Calculated properties

antifluorite Na2S (space group Fm-3m), +1.6% biaxial strain in the (001) plane, other dimensions held
functional: GW (G0W0@PBE)
calculated band gap E$_{g}$: 4.03 eV

rhombohedral In$_{3}$AlO$_{6}$ (space group R3)
functional: HSE06@PBE
calculated band gap E$_{g}$: 3.07 eV

tetragonal Pb$_{2}$ZrTiO$_{6}$ (lead zirconate titanate 50/50) (space group P4mm)
functional: HSE
calculated band gap E$_{g}$: 2.99 eV

alpha-germanium(II) selenide, biaxial ε$_{∥}$ = -2.4%, (100) plane
functional: HSE06@PBE
calculated band gap E$_{g}$: 0.54 eV
experimental value: unstrained GeSe (orthorhombic, Pnma): band gap 1.14 eV (single crystal)